- AlGa3N4 (P-43m), +1% uniaxial strain along [111]: PBEsol lowest optical-branch frequency at the BZ center (negative for an imaginary mode) 188.6 cm^-1, one-third of the trace of the high-frequency dielectric tensor 5.546, direction-averaged n(0) 2.355, birefringence (ne − no) 0.016
- Ag3CdNiSe4 (P-43m), spins alternating (001) planes: PBE average volume per atom 25.3 Å³/atom
- F4FeNi (Cmmm): SevenNet-0 (machine-learned potential) lowest optical-branch frequency at the BZ center (negative for an imaginary mode) 67.44 cm^-1
- CaHf2O6Sr (Imm2): PBE+U (remark: without LO-TO splitting) top zone-centre optical mode 792 cm^-1
- KNbF6 (potassium hexafluoroniobate(V)) (P42/mcm): HSE06@PBE computed band gap 8.22 eV
- WSeTe, sheet, +1.5% biaxial strain in its plane: PBE lowest optical-branch frequency at the BZ center (negative for an imaginary mode) 135.1 cm^-1
- B2 nickel monoaluminide (Pm-3m), +1.6% biaxial strain in the (111) plane: PBEsol average volume per atom 12.0 Å³/atom; vs expt.: unstrained NiAl (Pm-3m): volume 11.96 Å³/atom (diffraction)
- N5Nb3Ti2 (R-3m), -0.5% biaxial strain in the (11-20) plane: PBE lattice strain Δd/d0 of the (11-20) planes 0.401 %